We ran HISS on La4Ti3O12 [R-3] (+1.2% biaxial strain in the (11-20) plane) and found that its theoretical min. direct gap is 5.299 eV. Measurements on unstrained La4Ti3O12 (R-3) find a band gap of 3.95 eV (powder, diffuse reflectance onset).

When In2Ga6Se7S [P3m1] (+0.5% biaxial strain in the (0001) plane) is calculated with HSE06+D3(BJ), the theoretical min. direct gap is 1.441 eV, the strain energy is 0.447 meV per atom and the mean in-plane stress σ∥ (positive = tensile) is 0.580 GPa.

When Pt2 S2 Se4 Sn1 [Cm] is calculated with r²SCAN+D3(BJ), the theoretical min. direct gap is 1.234 eV.

We ran WC on Ba1 La2 O6 Sn1 [R3] (uniaxial strain ε = -1.5% along [0001]) and found that its theoretical min. direct gap is 3.402 eV.